PBEsol run on 2H-AlN finished: calculated bandgap = 4.11 eV [expt.: band gap 6.2 eV (wurtzite, 298 K)]
PBE+D3 run on In4Ga4P5As3 in Cm finished: direction-averaged hole mass mh (harmonic mean) = 0.072 mₑ
PBE run on SnGeS2TeSe, 2D slab, in-plane uniaxial ε = +1%, ⊥ shortest lattice translation finished: work function = 5.23 eV
revPBE run on MnSe in Pmc21, uniaxially strained by -3% along [100] finished: magnetic moment = 0.00 μ_B/atom
PBE+D3(BJ) run on Hf2SSe3 in P-3m1, ordered P-3m1 structure with 25% unlike-atom pairs (remark: doubtful: the gap is so narrow that the bands may be inverted) finished: direction-averaged hole mass mh (harmonic mean) = 0.263 mₑ
PBEsol run on CoC2N2S2, 2D slab, in-plane uniaxial ε = +6%, ⊥ shortest lattice translation finished: work function = 5.05 eV
PBE run on L12 Ag3Au in Pm-3m, with the lattice vectors of Ag3In finished: DOS within ~0.2 eV of EF = 0.265 states/eV per atom, mean carrier speed at the Fermi energy = 10.76 10⁵ m/s, Voigt–Reuss–Hill shear modulus = 20.99 GPa, Young's modulus (Voigt–Reuss–Hill average) = 57.14 GPa, single-crystal elastic constant C11 = 85.56 GPa, single-crystal elastic constant C12 = 59.81 GPa
LDA run on Li2CdSiSe4 in I-4, +1.2% (001) biaxial strain finished: direction-averaged hole mass mh (harmonic mean) = 0.821 mₑ
PBE run on Co6Pd in P-3m1 finished: magnetic moment = 1.43 μ_B/atom
PBE run on ScCu2GaO4 in P-3m1, +1.5% (0001) biaxial strain finished: E_strain = 3.815 meV atom⁻¹, mean in-plane stress (negative in compression) = 3.237 GPa
WC run on Cu8ZnCdO10 in R-3m finished: DOS within ~0.4 eV of EF = 0.700 states/eV per atom
PBE run on Ti3O5 in C2/m finished: calculated bandgap = 0.00 eV [expt.: band gap 0.3 eV (single crystal, 295 K, onset of optical conductivity from polarized reflectivity)]
r2SCAN run on Ga3P2Sb in P3m1 (remark: doubtful: the gap is so narrow that the bands may be crossed or inverted) finished: calculated minimum direct band gap = 0.111 eV [expt.: Ga3P2Sb (alloy, F-43m): band gap 1.65 eV (film)]
PET-OMat-S (machine-learned potential) run on InCrV2O8 in C2/m, -1% (001) biaxial strain finished: volume per atom = 13.1 Å³/atom
MACE-MPA-0 (machine-learned potential) run on VC in Fm-3m, on the lattice of NbC (remark: without LO-TO splitting) finished: ω_max(Γ) = 50 cm-1
LDA run on HfPtS2Se2, 2D slab, under an in-plane biaxial strain of +3.2% (remark: doubtful) finished: direction-averaged hole mass mh (harmonic mean) = 0.373 mₑ
PBE+D3(BJ) run on AlB7N8 in Cmm2, uniaxially strained by -3% along [001] finished: distance from N to its farthest first-shell neighbor = 1.493 Å, average transverse strain = 0.395 %
SevenNet-l3i5 (machine-learned potential) run on MgZnF4 in Cmmm, applied [010]–[001] shear of +3% finished: E_strain = 1.393 meV atom⁻¹, shear stress σs = 1.265 GPa
PBEsol run on WNbCSi in R3m, +1.2% biaxial strain in the (0001) plane finished: volume per atom = 13.5 Å³/atom
MACE-MPA-0 (machine-learned potential) run on 4H-GeC, +1% (0001) biaxial strain finished: E_strain = 3.368 meV atom⁻¹, mean in-plane stress (negative in compression) = 4.323 GPa
HSE06 run on BiAlO3 in R-3c finished: calculated bandgap = 3.50 eV
LDA run on SiSn in I-4m2, at 2 GPa finished: DOS within ~0.2 eV of EF = 0.406 states/eV per atom, mean carrier speed at the Fermi energy = 12.35 10⁵ m/s
MACE-MPA-0 (machine-learned potential) run on HgSiNBi in P3m1 finished: Voigt–Reuss–Hill shear modulus = 12.50 GPa, Young's modulus (Voigt–Reuss–Hill average) = 34.62 GPa, single-crystal elastic constant C11 = 67.28 GPa, single-crystal elastic constant C12 = 47.09 GPa, single-crystal elastic constant C13 = 34.50 GPa, single-crystal elastic constant C33 = 86.72 GPa
HSEsol run on ZrSnTe4, 2D slab (remark: doubtful: this k-mesh is coarse for a metal) finished: work function = 5.72 eV